DFT results

GGA-PBE gives hexagonal C3Nb3Y (space group P-6m2, #187) (+3% biaxial strain parallel to (0001)) a lattice constant a of 3.580 Å, a lattice constant c of 10.37 Å, a density of 5.823 g/cm³, a mean distance to the nearest neighbour of 2.159 Å, a shortest distance from Nb to its first shell of neighbours of 2.067 Å and a longest distance from Nb to its first shell of neighbours of 2.217 Å.
GGA-PBEsol predicts that monoclinic Pb3Ru2S7 (space group C2/m, #12) (at 1 GPa) has a lattice constant a of 6.091 Å, a lattice constant b of 6.257 Å, a lattice constant c of 13.13 Å, a density of 7.182 g/cm³, a mean distance to the nearest neighbour of 2.468 Å and a mean distance from the Pb site to its first shell of neighbours of 3.252 Å.
PBE+U predicts that orthorhombic KLiMnO3 (space group Cmcm, #63) has a lattice constant a of 5.496 Å, a lattice constant b of 10.04 Å and a lattice constant c of 5.412 Å.
GGA-PBE predicts that monoclinic Ca2N2W (space group C2/m, #12) (+3% biaxial strain parallel to (100)) has a lattice constant a of 11.07 Å, a lattice constant b of 5.323 Å, a lattice constant c of 6.809 Å, a density of 5.494 g/cm³, a mean distance to the nearest neighbour of 2.134 Å and a shortest distance from Ca to its first shell of neighbours of 2.410 Å.
GGA-PBEsol gives cubic ordered Mg0.75Cd0.25O (space group Pm-3m, #221) (at 1.5 GPa) a lattice constant a of 4.382 Å, a density of 4.922 g/cm³, a mean distance to the nearest neighbour of 2.191 Å, a shortest distance from Mg to its first shell of neighbours of 2.191 Å, a longest distance from Mg to its first shell of neighbours of 2.191 Å and a change in volume of -0.943 %.
GGA-PBEsol predicts that rhombohedral C8PbSi7 (space group R3m, #160) (-0.5% biaxial strain parallel to (0001)) has a lattice constant a of 3.135 Å, a lattice constant c of 62.45 Å, a density of 4.685 g/cm³, a mean distance to the nearest neighbour of 1.895 Å, a shortest distance from Pb to its first shell of neighbours of 2.112 Å and a longest distance from Pb to its first shell of neighbours of 2.276 Å.
GGA-PBE predicts that orthorhombic BaO6PbSn2 (space group Amm2, #38) (+2% biaxial strain parallel to (001)) has a lattice constant a of 8.488 Å, a lattice constant b of 6.003 Å, a lattice constant c of 5.854 Å, a density of 7.549 g/cm³, a mean distance to the nearest neighbour of 2.203 Å and a shortest distance from Ba to its first shell of neighbours of 2.906 Å.
rVV10 gives monoclinic Cd3O8Sn5 (space group Cm, #8) (+2.4% biaxial strain parallel to (001)) a lattice constant a of 24.08 Å, a lattice constant b of 4.102 Å, a lattice constant c of 6.034 Å, a density of 5.960 g/cm³, a mean distance to the nearest neighbour of 2.155 Å and a shortest distance from Cd to its first shell of neighbours of 2.258 Å.
DFT-LDA predicts that hexagonal Cs2N2SZn3 (space group P6/mmm, #191) has a lattice constant a of 6.148 Å, a lattice constant c of 6.635 Å, a density of 3.991 g/cm³ and a mean distance to the nearest neighbour of 2.382 Å.
r2SCAN meta-GGA gives trigonal BGa2Sb3 (space group P3m1, #156) (at 1.5 GPa) a lattice constant a of 4.102 Å, a lattice constant c of 10.16 Å, a mean distance to the nearest neighbour of 2.453 Å and a mean distance from the Sb site to its first shell of neighbours of 2.511 Å.
GGA-PBEsol gives a two-dimensional crystal of MoSe3TeW (uniaxially strained by +0.75% along a shortest lattice vector) a lattice constant a of 3.346 Å, a lattice constant b of 5.738 Å, a mean distance to the nearest neighbour of 2.548 Å, a height between the outermost atoms of 3.537 Å, a shortest distance from Mo to its first shell of neighbours of 2.515 Å and a longest distance from Mo to its first shell of neighbours of 2.693 Å.
GGA-PBE gives KMnS2 (space group C2/c) (-0.8% uniaxial strain along [100]) a lattice constant a of 7.060 Å, a lattice constant b of 11.53 Å, a lattice constant c of 5.244 Å, a density of 2.650 g/cm³, a mean distance to the nearest neighbour of 2.471 Å and a shortest distance from K to its first shell of neighbours of 3.339 Å.
GGA-PBEsol gives orthorhombic Ba4O10Ti3 (space group Cmce, #64) a lattice constant a of 5.633 Å, a lattice constant b of 5.636 Å, a lattice constant c of 29.07 Å, a density of 6.139 g/cm³, a mean distance to the nearest neighbour of 2.137 Å and a shortest distance from Ba to its first shell of neighbours of 2.715 Å.
r2SCAN meta-GGA gives NiGe2 (space group Cmce) (+2% biaxial strain in the (001) plane) a lattice constant a of 11.05 Å, a lattice constant b of 5.850 Å, a lattice constant c of 5.654 Å, a density of 7.413 g/cm³, a mean distance to the nearest neighbour of 2.496 Å and a shortest distance from Ge to its first shell of neighbours of 2.493 Å. In experiments on NiGe2 (Cmce), a = 10.83, b = 5.763, c = 5.762 Å (on the paper's own axes).
GGA-PBE gives tetragonal CaCdF4 (space group P4/mmm, #123) a lattice constant a of 3.886 Å, a lattice constant c of 5.494 Å, a density of 4.573 g/cm³, a mean distance to the nearest neighbour of 2.379 Å, a shortest distance from F to its first shell of neighbours of 2.379 Å and a longest distance from F to its first shell of neighbours of 2.380 Å.
GGA-PBEsol predicts that orthorhombic gallium (space group Cmce, #64) (uniaxial strain ε = +1% along [010]) has a lattice constant a of 4.534 Å, a lattice constant b of 7.709 Å, a lattice constant c of 4.470 Å, a density of 5.929 g/cm³, a mean distance to the nearest neighbour of 2.502 Å and a shortest distance from Ga to its first shell of neighbours of 2.502 Å. In experiments on Ga (Cmce), a = 4.521, b = 7.662, c = 4.527 Å (293 K, on the paper's own axes). In experiments on unstrained Ga (alpha (A11), Cmce), the density is 5.91 g/cm³.
GGA-PBE gives Pb6S3SeTe2 (space group C2/m) (+1% biaxial strain in the (100) plane) a lattice constant a of 14.55 Å, a lattice constant b of 4.446 Å, a lattice constant c of 12.59 Å, a density of 7.569 g/cm³, a mean distance to the nearest neighbour of 3.065 Å and a shortest distance from Se to its first shell of neighbours of 3.138 Å.
GGA-PBEsol predicts that LaScTa2O8 (space group Cm) (-1% biaxial strain in the (001) plane) has a lattice constant a of 14.80 Å, a lattice constant b of 3.857 Å, a lattice constant c of 5.530 Å, a density of 7.105 g/cm³, a mean distance to the nearest neighbour of 1.974 Å and a shortest distance from La to its first shell of neighbours of 2.393 Å.
GGA-PBEsol gives orthorhombic ordered Si0.5Sn0.5 (space group Imm2, #44) (uniaxial strain ε = -2% along [100]) a lattice constant a of 4.135 Å, a lattice constant b of 4.253 Å, a lattice constant c of 30.20 Å, a density of 4.589 g/cm³, a mean distance to the nearest neighbour of 2.547 Å and a shortest distance from Si to its first shell of neighbours of 2.418 Å.
GGA-PBE predicts that rhombohedral As2GaIn4Sb3 (space group R3m, #160) (+3% biaxial strain parallel to (001)) has a lattice constant a of 4.650 Å, a lattice constant c of 54.44 Å, a density of 5.103 g/cm³, a mean distance to the nearest neighbour of 2.751 Å, a shortest distance from Sb to its first shell of neighbours of 2.708 Å and a longest distance from Sb to its first shell of neighbours of 2.872 Å.
r2SCAN meta-GGA predicts that Ti3Al3C5 (space group P63/mmc) (-1% biaxial strain in the (0001) plane) has a lattice constant a of 3.181 Å, a lattice constant c of 26.33 Å, a density of 4.097 g/cm³, a mean distance to the nearest neighbour of 2.039 Å, a shortest distance from Al to its first shell of neighbours of 1.836 Å and a longest distance from Al to its first shell of neighbours of 2.042 Å.
GGA-PBE gives monoclinic Ge2SeSn2Te3 (space group Cm, #8) (uniaxial strain ε = -3% along [001]) (remark: doubtful) a lattice constant a of 14.60 Å and a longest distance from Ge to its first shell of neighbours of 3.314 Å.
PBE+U gives rhombohedral EuNb3Sn5W3 (space group R-3m, #166) a lattice constant a of 5.815 Å and a lattice constant c of 51.17 Å.
GGA-PBE gives La2Ir2Ga3Sb3 (space group Cm) a lattice constant a of 11.64 Å, a lattice constant b of 4.644 Å, a lattice constant c of 9.325 Å, a density of 8.817 g/cm³, a mean distance to the nearest neighbour of 2.661 Å and a β of the conventional cell of 112.5 °.
GGA-PBEsol gives tetragonal Al2FeMnSn2 (space group P-4m2, #115) (-3.6% biaxial strain parallel to (001)) a lattice constant a of 3.932 Å, a lattice constant c of 6.115 Å, a density of 7.066 g/cm³, a mean distance to the nearest neighbour of 2.555 Å, a shortest distance from Sn to its first shell of neighbours of 2.684 Å and a longest distance from Sn to its first shell of neighbours of 3.357 Å.
rev-vdW-DF2 gives MoTaTe4 (space group P-6m2) (+2% biaxial strain in the (0001) plane) a lattice constant a of 3.678 Å, a lattice constant c of 13.71 Å, a density of 8.140 g/cm³, a mean distance to the nearest neighbour of 2.781 Å, a shortest distance from Te to its first shell of neighbours of 2.759 Å and a longest distance from Te to its first shell of neighbours of 2.803 Å.
GGA-PBEsol gives orthorhombic AlB2GaN4 (space group Amm2, #38) (uniaxial strain ε = -1% along [001]) a lattice constant a of 2.814 Å, a lattice constant b of 5.621 Å, a lattice constant c of 8.269 Å, a density of 4.427 g/cm³, a mean distance to the nearest neighbour of 1.691 Å and a shortest distance from Al to its first shell of neighbours of 1.846 Å.
GGA-PBEsol predicts that orthorhombic MoO12TeW2 (space group Pmmm, #47) has a lattice constant a of 3.797 Å, a lattice constant b of 7.588 Å, a lattice constant c of 7.593 Å, a density of 5.944 g/cm³ and a mean distance to the nearest neighbour of 1.895 Å.
GGA-PBEsol gives tetragonal CoFe6Pt (space group P4/mmm, #123) (+2% biaxial strain parallel to (001)) a lattice constant a of 4.126 Å, a lattice constant c of 5.610 Å, a density of 10.24 g/cm³, a mean distance to the nearest neighbour of 2.475 Å, a shortest distance from Fe to its first shell of neighbours of 2.455 Å and a longest distance from Fe to its first shell of neighbours of 2.947 Å.
GGA-PBE gives TiCrMn (space group Amm2) a lattice constant a of 7.812 Å, a lattice constant b of 4.810 Å and a lattice constant c of 8.330 Å.
GGA-PBE gives a two-dimensional crystal of molybdenum dibromide dioxide a lattice constant a of 3.978 Å, a lattice constant b of 7.766 Å, a mean distance to the nearest neighbour of 2.032 Å, a height between the outermost atoms of 4.839 Å and a shortest distance from Mo to its first shell of neighbours of 1.733 Å.
GGA-PBE gives Pb2HfTiO6 (space group Pmm2) (-1.2% biaxial strain in the (100) plane) a lattice constant a of 4.097 Å, a lattice constant b of 7.919 Å, a lattice constant c of 4.245 Å, a density of 8.883 g/cm³, a mean distance to the nearest neighbour of 2.050 Å and a shortest distance from O to its first shell of neighbours of 1.764 Å.